According to HSE, Cd8S3Se5 in P3m1 has a theoretical widest gap near the Fermi level of 1.623 eV and a theoretical gap between filled and empty levels of 1.623 eV.
At the HISS level, a (100)-cut slab of Na$_3$H$_2$I (thickness: approx. 9 Å, indexing: ordered cell, substitution: Rb for outermost Na) shows an electron affinity of 0.58 eV.
At the DFT-LDA level, the orthorhombic Mg$_2$ZnO$_3$(010) surface in Cmmm, No. 65 (19.1 Å thick film) shows an ionization energy of 4.81 eV.
In experiments on FeSn2 (I4/mcm), the ordered moment is 1.7 μB (for Fe, at 5 K). According to r²SCAN, orthorhombic FeSn$_2$ in Fmmm, No. 69 has a density of states within about 0.4 eV of the Fermi level of 0.401 states/eV per atom and a largest spin moment on one atom of 2.515 μB.
At the HSE level, a Sc-on-Ta substitution in orthorhombic TaSi$_3$C$_4$ in Amm2, No. 38 (1/4 substitution) shows a density of states within about 0.4 eV of the Fermi level of 0.174 states/eV per atom.
At the GGA-PBEsol level, the monoclinic LaGa$_3$(100) surface in C2/m, No. 12 (10.9 Å thick film) shows a work function of 3.83 eV.
According to HSE, orthorhombic NdPdPb$_2$ in Cmcm, No. 63 has a density of states within about 0.4 eV of the Fermi level of 0.495 states/eV per atom, a spin polarisation near the Fermi level of 28.71 % and a largest spin moment on one atom of 3.130 μB.
At the HSE level, a neutral B interstitial in Sc2HfIr9 in P4/mmm (24-atom cell) shows a density of states within about 0.4 eV of the Fermi level of 0.531 states/eV per atom.
According to r²SCAN, the monoclinic Nb$_2$VSe$_4$(010) surface in C2/m, No. 12 (5.2 Å thick film) (remark: not the ground state; doubtful) has a surface energy of 0.86 J/m2.
According to r²SCAN, orthorhombic Mo$_4$AlSi$_3$Ge$_4$ in Imm2, No. 44 has an energy of formation of -0.25 eV/atom.
At the r²SCAN level, tetragonal ZrTiIr$_2$Co$_2$Zn$_2$ in P$\bar{4}$m2, No. 115 shows a lattice constant a of 4.271 Å and a lattice constant c of 6.098 Å.
At the r²SCAN level, a (100)-cut slab of InSnBi (thickness ≈ 9 Å, Au substituted for the outermost In) (remark: doubtful) shows a density of states within about 0.2 eV of the Fermi level of 0.490 states/eV per atom.